First-principles data

[PET-OMAD-S (machine-learned potential)] GeMgNa2O4 (space group C2/m), -3% biaxial strain in the (001) plane: energy difference ΔE with respect to the unstrained lattice = 15.88 meV per atom, average in-plane stress (σxx + σyy)/2 (tensile > 0) = -8.733 GPa
[BLYP] RuPdNi2Ge4 (space group Pm), +0.5% biaxial strain in the (001) plane: calculated band gap = 0.00 eV
[r2SCAN+D3(BJ)] zinc-blende GaN (space group F-43m): atomic volume = 11.6 A^3/atom [observed: GaN (P63mc): volume = 11.52 Å³/atom (diffraction)]
[GFN1-xTB (tight binding)] CGe (space group P-6m2): calculated band gap = 0.00 eV
[PET-MAD-S 1.6 (machine-learned potential)] MoS6Te (space group P4/mmm): atomic volume = 28.9 A^3/atom
[r²SCAN] NbP2Ta (space group Imm2): atomic volume = 15.9 A^3/atom
[HSE06@PBE] PbSn3O4, sheet (remark: doubtful): electron affinity (EA) = 1.95 eV
[GGA-PBE] Al2O6PbZr (space group R32): theoretical density = 6.892 g/cc, average nearest-neighbor distance = 1.992 Å, a-axis length = 5.349 Å, c-axis length = 13.08 Å, average distance from the Pb site to its 12 nearest neighbors = 2.707 Å
[GGA-PBEsol] Cu2BiS3 (space group P21/c), +1.5% uniaxial strain along [100]: distance from sulfur to the furthest atom in its first coordination sphere = 2.281 Å, average strain perpendicular to the loading direction = -0.472 %
[HSE] BInN3Sc (space group P-3m1): calculated band gap = 1.83 eV
[r²SCAN] FeMnO5Ti (space group Cm): magnetic moment = 0.00 μ_B/atom
[GGA-PBEsol] CGaMo2 MAX phase (space group P63/mmc): atomic volume = 13.1 A^3/atom